Computed values

According to EAM (force field), Co3Fe (Pm-3m) has a polycrystalline shear modulus in the Voigt-Reuss-Hill approximation of 50.41 GPa, a Young's modulus E in the Hill approximation of 136.9 GPa, a c11 of 184.7 GPa, a c12 of 149.0 GPa and a c44 of 97.75 GPa.
According to rigid-ion Morse (force field), BaSrZrSnO6 (P42/mmc, #131) has a polycrystalline shear modulus in the Voigt-Reuss-Hill approximation of 93.75 GPa, a Young's modulus E in the Hill approximation of 236.6 GPa, a highest zone-center phonon frequency of the computed cell of 904.3 cm⁻¹, a relative energy vs. F-43m ordering of -1.687 meV per atom, a Poisson's ratio from the Hill-averaged bulk and shear moduli of 0.262 and a longitudinal sound velocity vl (polycrystalline) of 6.832 km s⁻¹.
According to PET-OMat-S (machine-learned potential), WSO6 (P4/mmm, #123) has a polycrystalline shear modulus in the Voigt-Reuss-Hill approximation of 113.0 GPa, a Young's modulus E in the Hill approximation of 272.3 GPa, a c11 of 444.0 GPa, a c12 of 25.25 GPa, a c13 of -0.79 GPa and a c33 of 448.1 GPa.
At the MACE-MPA-0 (machine-learned potential) level, face-centered cubic cadmium metal (at 8 GPa) shows a polycrystalline shear modulus in the Voigt-Reuss-Hill approximation of 13.86 GPa, a Young's modulus E in the Hill approximation of 39.48 GPa, a c11 of 115.3 GPa, a c12 of 73.24 GPa and a c44 of 10.41 GPa. In the lab, Cd (P63/mmc) at ambient pressure shows a shear modulus of 23.6 GPa (single crystal, Hill average of measured single-crystal constants). In the lab, Cd (close-packed hexagonal, P63/mmc) at ambient pressure shows a Young's modulus of 55 GPa.
According to DFT (PBEsol), LuSi2TaO8 (I-4m2, #119) has a polycrystalline shear modulus in the Voigt-Reuss-Hill approximation of 103.9 GPa, a Young's modulus E in the Hill approximation of 269.6 GPa, a c11 of 418.0 GPa, a c12 of 64.04 GPa and a c13 of 141.9 GPa.
According to MACE-MPA-0 (machine-learned potential), TaMoN2 (Pmm2, #25) has a polycrystalline shear modulus in the Voigt-Reuss-Hill approximation of 158.0 GPa, a Young's modulus E in the Hill approximation of 421.0 GPa, a Poisson's ratio from the Hill-averaged bulk and shear moduli of 0.332, a longitudinal sound velocity vl (polycrystalline) of 7.215 km s⁻¹, a transverse acoustic velocity vT in polycrystalline form of 3.617 km s⁻¹ and a Debye temperature from elastic constants of 551.9 K.
According to Buckingham (force field), anatase (titania) has a polycrystalline shear modulus in the Voigt-Reuss-Hill approximation of 58.64 GPa, a Young's modulus E in the Hill approximation of 158.4 GPa, a Poisson's ratio from the Hill-averaged bulk and shear moduli of 0.350, a longitudinal sound velocity vl (polycrystalline) of 8.080 km s⁻¹, a transverse acoustic velocity vT in polycrystalline form of 3.878 km s⁻¹ and a Debye temperature from elastic constants of 577.8 K. Experimentally, TiO2 (P42/mnm) has a Debye temperature of 781 K (from elastic constants, from Voigt-Reuss-Hill speeds of measured elastic constants). Experimentally, TiO2 (phase not stated) has a transverse speed of sound of 5.13 km/s (298 K). Experimentally, TiO2 (rutile, P42/mnm) has a Poisson's ratio of 0.29 and a longitudinal speed of sound of 9400 m/s, or 9.4 km/s (average value). Experimentally, TiO2 (tetragonal) has a shear modulus of 113 GPa (293 K, polycrystal average from single-crystal data) and a Young's modulus of 283 GPa.
According to DFT (PBE), CsRbF2 (P4/mmm) has a polycrystalline shear modulus in the Voigt-Reuss-Hill approximation of 11.14 GPa, a Young's modulus E in the Hill approximation of 28.73 GPa, a c11 of 36.98 GPa, a c12 of 18.94 GPa and a c13 of 12.35 GPa.
According to PET-OMat-S (machine-learned potential), MgMnF4 (Cmmm, #65) has a polycrystalline shear modulus in the Voigt-Reuss-Hill approximation of 27.08 GPa, a Young's modulus E in the Hill approximation of 73.57 GPa, a Poisson's ratio from the Hill-averaged bulk and shear moduli of 0.358, a longitudinal sound velocity vl (polycrystalline) of 5.992 km s⁻¹, a transverse acoustic velocity vT in polycrystalline form of 2.816 km s⁻¹ and a Debye temperature from elastic constants of 405.7 K.
According to SevenNet-0 (machine-learned potential), ZrZn3 (Pm-3m, #221) has a polycrystalline shear modulus in the Voigt-Reuss-Hill approximation of 37.44 GPa, a Young's modulus E in the Hill approximation of 100.3 GPa, a c11 of 138.6 GPa, a c12 of 87.32 GPa, a c44 of 48.28 GPa and a Poisson's ratio from the Hill-averaged bulk and shear moduli of 0.340.
According to SevenNet-l3i5+D3(BJ) (machine-learned potential), In4GeO8 (C2/m, #12) has a polycrystalline shear modulus in the Voigt-Reuss-Hill approximation of 39.47 GPa, a Young's modulus E in the Hill approximation of 99.69 GPa, a Poisson's ratio from the Hill-averaged bulk and shear moduli of 0.263, a longitudinal sound velocity vl (polycrystalline) of 4.460 km s⁻¹, a transverse acoustic velocity vT in polycrystalline form of 2.529 km s⁻¹ and a Debye temperature from elastic constants of 350.2 K.
According to MACE-MPA-0+D3(BJ) (machine-learned potential), w-boron nitride (P63mc, #186) has a polycrystalline shear modulus in the Voigt-Reuss-Hill approximation of 329.5 GPa, a Young's modulus E in the Hill approximation of 788.1 GPa, a c11 of 914.8 GPa, a c12 of 215.7 GPa, a c13 of 144.1 GPa and a c33 of 1052 GPa. Experimentally, BN (cubic, F-43m) has a shear modulus of 409 GPa. Experimentally, BN (hexagonal, P63/mmc) has a Young's modulus of 33.9 GPa (ceramic, 297 K, hot-pressed, 97% BN, perpendicular to molding pressure).